Task: estimate the MACE-MPA-0 (machine-learned potential) result for D0a MoNi$_{3}$ ((001)-plane biaxial strain: +0.8%).
Answer: average volume per atom 12.1 A^3/atom
In experiments on unstrained MoNi3 (Pmmn), the volume is 11.90 Å³/atom (diffraction).

Q: What does DFT (PBEsol) give for Ti$_{2}$Co$_{7}$ in C2/m (remark: doubtful: it relaxed to a cell whose proportions differ from the given one's by over 8%)?
A: The average volume per atom is 11.4 A^3/atom.

Task: estimate the optPBE-vdW result for Zr$_{4}$PtIn$_{3}$ in P4/mmm.
Answer: average volume per atom 21.4 A^3/atom

Task: estimate the DFT (PBEsol) result for MgZr$_{2}$ScRu$_{2}$ in I4/mmm.
Answer: average volume per atom 18.5 A^3/atom

Task: estimate the SevenNet-0 (machine-learned potential) result for Ca$_{4}$SnSiO$_{8}$ in Cmmm.
Answer: average volume per atom 12.4 A^3/atom

Task: estimate the r2SCAN+rVV10 result for Ti$_{2}$Co$_{4}$Al$_{3}$ in P$\bar{3}$m1.
Answer: average volume per atom 12.7 A^3/atom

Task: estimate the PET-MAD-S 1.6 (machine-learned potential) result for TaNbC2 in P-3m1.
Answer: average volume per atom 13.1 A^3/atom

Task: estimate the r2SCAN meta-GGA result for Ba$_{3}$Mg$_{3}$In$_{2}$Ga in P$\bar{6}$2m ((11$\bar{2}$0)-plane biaxial strain: +1%).
Answer: average volume per atom 33.1 A^3/atom

Task: estimate the DFT (PBEsol) result for VPbO$_{2}$ in R$\bar{3}$m.
Answer: average volume per atom 14.2 A^3/atom

Q: What does MACE-MPA-0+D3(BJ) (machine-learned potential) give for K$_{3}$AlP$_{2}$ in C2/c (remark: doubtful: it relaxed to a cell whose proportions differ from the given one's by over 8%)?
A: The average volume per atom is 35.4 A^3/atom.
When K3AlP2 (P-1) is measured, the volume is 29.67 Å³/atom (diffraction).

Q: What does r2SCAN meta-GGA give for Sn7Ge2Si5 in R3m?
A: The average volume per atom is 27.6 A^3/atom.

Task: estimate the DFT (PBEsol) result for Ag4CaBi2 in C2/m.
Answer: average volume per atom 22.3 A^3/atom

Task: estimate the HSE06 hybrid DFT result for CsTl$_{2}$NbTe$_{4}$ in I$\bar{4}$2m.
Answer: average volume per atom 41.3 A^3/atom

Task: estimate the DFT (PBEsol) result for PbO$_{2}$ in Pnma ((010)-plane biaxial strain: +0.75%).
Answer: average volume per atom 13.5 A^3/atom
In experiments on unstrained PbO2 (P42/mnm), the volume is 13.87 Å³/atom (diffraction).

Q: What does PET-OMat-S+D3(BJ) (machine-learned potential) give for C3H9ClSi in P21/m (+1% biaxial strain in the (100) plane)?
A: The average volume per atom is 11.1 A^3/atom.
When unstrained C3H9ClSi (P21/m) is measured, the volume is 11.72 Å³/atom (157 K, diffraction).

Q: What does HSE06 hybrid DFT give for Pb$_{2}$MgSbAs in Cmc2$_{1}$?
A: The average volume per atom is 29.4 A^3/atom.

Task: estimate the r2SCAN meta-GGA result for Au$_{2}$CuAlTe$_{4}$ in Aem2 (external pressure of 0.5 GPa).
Answer: average volume per atom 28.4 A^3/atom

Task: estimate the HSE06 hybrid DFT result for Mg$_{5}$ZnS$_{4}$Te$_{2}$ in P3m1.
Answer: average volume per atom 25.5 A^3/atom

Q: What does TPSS give for CsAlTe$_{2}$ in Immm (external pressure of 8 GPa)?
A: The average volume per atom is 30.8 A^3/atom.

Task: estimate the DFT (PBEsol) result for Ag$_{2}$CrO$_{2}$ in P$\bar{3}$m1 (parallel spins).
Answer: average volume per atom 12.7 A^3/atom

Q: What does r2SCAN+rVV10 give for C$_{10}$H$_{10}$Cl$_{2}$HgN$_{6}$O$_{2}$ in P$\bar{1}$?
A: The average volume per atom is 10.7 A^3/atom.
In experiments on it, the volume is 11.54 Å³/atom (298 K, diffraction).

Task: estimate the WC result for Sr$_{2}$BiSbO$_{4}$BrCl in Pm (external pressure of 2 GPa).
Answer: average volume per atom 20.9 A^3/atom

Task: estimate the MACE-MPA-0+D3(BJ) (machine-learned potential) result for C3H20Cl2N2O5Pt in P-1 (at 1 GPa).
Answer: average volume per atom 8.9 A^3/atom
In the lab, C3H20Cl2N2O5Pt (P-1) at ambient pressure shows a volume of 9.32 Å³/atom (150 K, diffraction).

Task: estimate the HSE06 hybrid DFT result for TiVInC in P6$_{3}$mc.
Answer: average volume per atom 14.0 A^3/atom

Q: What does DFT (PBEsol) give for WTiSn$_{2}$Se$_{8}$ in C2/m ((001)-plane biaxial strain: -1%)?
A: The average volume per atom is 24.3 A^3/atom.

Task: estimate the r2SCAN meta-GGA result for Zr$_{2}$MoGa$_{2}$ in P4/mbm.
Answer: average volume per atom 18.1 A^3/atom

Q: What does r2SCAN meta-GGA give for CaCuBi in P6$_{3}$mc (remark: doubtful: it relaxed to a cell whose proportions differ from the given one's by over 8%)?
A: The average volume per atom is 24.9 A^3/atom.

Q: What does HSE06 hybrid DFT give for Ag$_{5}$Cu$_{3}$ in I4mm (-1% strain applied along the [100] axis)?
A: The average volume per atom is 15.6 A^3/atom.

Task: estimate the MACE-MPA-0 (machine-learned potential) result for V2CrB6 in P6/mmm.
Answer: average volume per atom 7.7 A^3/atom

Q: What does HSE06+D3 give for ZrTiSe$_{2}$S$_{2}$ in P2/m ((100)-plane biaxial strain: +1.5%)?
A: The average volume per atom is 23.3 A^3/atom.

Task: estimate the DFT-LDA result for Cd$_{3}$Zn$_{2}$Se$_{4}$Te in Imm2.
Answer: average volume per atom 25.9 A^3/atom

Task: estimate the r2SCAN meta-GGA result for ZrVSi$_{2}$O$_{7}$ in C2 (magnetic moments reversed on every other (110) plane).
Answer: average volume per atom 11.7 A^3/atom